Within PBEsol, orthorhombic IrCo$_{7}$ (Fmmm) is found to have a volume of 11 Å^3/atom.
Pb2HfTiO6 (Imm2) was studied in MACE-MPA-0 (machine-learned potential), where its bulk modulus B equals 116 GPa.
tetragonal Ge$_{9}$Si (I-4m2) was studied in LDA (remark: doubtful: the gap is so narrow that the bands may be inverted), where its m$_{e}$* equals 0.11 m_0.
Within PBE+D3(BJ), trigonal In$_{3}$GaSe$_{4}$ (P3m1) (biaxial ε$_{∥}$ = -1%, (10-10) plane) (remark: doubtful: the gap is so narrow that the bands may be inverted) is found to have a hole effective mass (harmonic mean over directions) of 0.087 m_0.
A sheet of In2SeS was studied in PBE, where its m$_{e}$* equals 0.21 m_0.
orthorhombic Sn$_{2}$S$_{3}$Se (Imm2) (under uniaxial strain of -2.4% in the [100] direction) was studied in PET-OMAD-S (machine-learned potential), where its volume equals 23 Å^3/atom.
L12 NbZn$_{3}$ (Pm-3m) was studied in MACE-MPA-0 (machine-learned potential), where its heat of formation equals -0.2 eV atom⁻¹.
Within MACE-MPA-0+D3(BJ) (machine-learned potential), Sr2ZrSnO6 (Amm2) is found to have a bulk modulus B of 143 GPa.
tetragonal SrSnO$_{3}$ (I4/mcm) (biaxial ε$_{∥}$ = -1.5%, (100) plane) was studied in r2SCAN (remark: doubtful), where its hole effective mass (harmonic mean over directions) equals 1.727 m_0.
Within LDA, monoclinic Fe$_{7}$Ni (C2/m) (biaxial ε$_{∥}$ = +2%, (001) plane) is found to have an electronic density of states near the Fermi level (within about 0.2 eV) of 1.177 states/eV per atom, a DOS spin polarization near E$_{F}$ of 9.09 %, a maximum spin magnetic moment on a single atom of 2.058 μB, a ΔE vs. the undeformed cell of 11.33 meV atom⁻¹ and a half-trace of the in-plane stress tensor (compression negative) of 8.593 GPa.
Within PBE, FeIr2Ni (P-6m2) (on the lattice of FeCo2Ni) is found to have an electronic density of states near the Fermi level (within about 0.2 eV) of 1.109 states/eV per atom and a Fermi-surface average of v$_{F}$ of 3.656 10⁵ m/s.
body-centered cubic Al (at a pressure of 2 GPa) was studied in EAM (force field), where its volume equals 18 Å^3/atom. Experimentally, Al (Fm-3m) at ambient pressure has a volume of 16.41 Å³/atom (diffraction).
Within TPSS, orthorhombic SrPbZr$_{2}$O$_{6}$ (Pmm2) (same cell size and shape as CaPbZr$_{2}$O$_{6}$) is found to have a calculated smallest direct gap of 3.595 eV.
Within r2SCAN, tetragonal SrFeNO$_{2}$ (P4/mmm) (biaxial ε$_{∥}$ = +2%, (001) plane) is found to have a net magnetization of 0.5 μB/atom.
InPS4 (I-4) (+3% uniaxial strain along [100]) was studied in GLLB-SC, where its m$_{e}$* equals 0.50 m_0.
Within revTPSS, orthorhombic CdHgZnSe$_{3}$ (Imm2) (remark: doubtful: it includes the strain energy of another functional's geometry) is found to have a heat of formation of -0.4 eV atom⁻¹.
Within GW (G0W0@PBE), hexagonal ZnSe (P6$_{2}$22) is found to have a calculated E$_{gap}$ of 1.6 eV. As measured, ZnSe (F-43m) has a band gap of 2.82 eV.
CsCuVN2 (P-4m2) was studied in SevenNet-0 (machine-learned potential) (remark: without LO-TO splitting), where its highest phonon wavenumber at q = 0 (without LO–TO splitting) equals 370 1/cm.
Within LDA, an ultrathin sheet of FeBiSbTe$_{4}$ is found to have an E$_{vac}$ − E$_{F}$ of 4.6 eV.
rhombohedral SnZrO$_{3}$ (R3m) (biaxial ε$_{∥}$ = +1%, (0001) plane) was studied in r2SCAN (remark: without LO-TO splitting), where its highest phonon wavenumber at q = 0 (without LO–TO splitting) equals 567 1/cm.
ZrMo2IrSi4 (Pm) was studied in r2SCAN, where its calculated E$_{gap}$ equals 0.0 eV.
Within RPBE, a sheet of VSnSe3S (+0.8% biaxial strain in its plane) is found to have an E$_{vac}$ − E$_{F}$ of 5.3 eV.
Within PBE0@PBE, Ruddlesden-Popper Ba2SnO4 (I4/mmm) is found to have a calculated smallest direct gap of 5.102 eV.
Within PBEsol, rhombohedral YAlO$_{3}$ (R32) (remark: without LO-TO splitting) is found to have a highest phonon wavenumber at q = 0 (without LO–TO splitting) of 695 1/cm.
Within vdW-DF, monoclinic ZrPdS$_{4}$ (P2/m) (biaxial ε$_{∥}$ = +2.4%, (100) plane) is found to have a ΔE vs. the undeformed cell of 9.385 meV atom⁻¹ and a half-trace of the in-plane stress tensor (compression negative) of 2.685 GPa.
Mg2SnO4 (P-3m1) was studied in PBEsol (remark: without LO-TO splitting), where its highest phonon wavenumber at q = 0 (without LO–TO splitting) equals 719 1/cm.
hexagonal Ni$_{4}$GeSi (P-6m2) (at a pressure of 9 GPa) was studied in PBE, where its volume equals 11 Å^3/atom.
In2GaAl3P6 (Cm) (-1% uniaxial strain along [010]) was studied in HSE06@PBE, where its calculated E$_{gap}$ equals 2.0 eV.
Within r2SCAN, monoclinic ThCN (C2/m) (biaxial ε$_{∥}$ = +1%, (100) plane) is found to have a longest center-to-vertex distance in the C coordination polyhedron of 1.253 Å and a strain perpendicular to the (100) plane of -0.859 %.
Within PBE+D3(BJ), delafossite CuInO$_{2}$ (R-3m) (biaxial ε$_{∥}$ = +1%, (10-10) plane) (remark: doubtful: the gap is so narrow that the bands may be inverted) is found to have a hole effective mass (harmonic mean over directions) of 2.384 m_0.
Within PBE, trigonal CoNi$_{7}$Si$_{4}$ (P-3m1) (at a pressure of 10 GPa) is found to have a volume of 10 Å^3/atom.
Within HSE06, tetragonal Na$_{2}$Au$_{2}$SeTe (P4mm) is found to have a calculated smallest direct gap of 0.180 eV.